Crystal & Space group & Case & Method & Result & observed \\
\hline
zinc chromite & I4$_{1}$/amd, #141 & - & PBE+U & unit cell dimension a 6.002 angstrom; cell length c 8.444 angstrom & a = 5.889, c = 8.317 Å (6.9 K, synchrotron X-ray powder diffraction) \\
ReMoWO$_{9}$ & P3m1, #156 & - & DFT-LDA & ΔE$_{f}$ -2.29 eV/atom & - \\
hexagonal InGaO3 & P63/mmc & -1% biaxial strain in the (0001) plane & mBJ & effective mass of electrons 0.32 m_e & - \\
KLaCr2O6 & P4/mmm & at 2 GPa & DFT (PBEsol) & magnetization M 0.40 μB per atom & - \\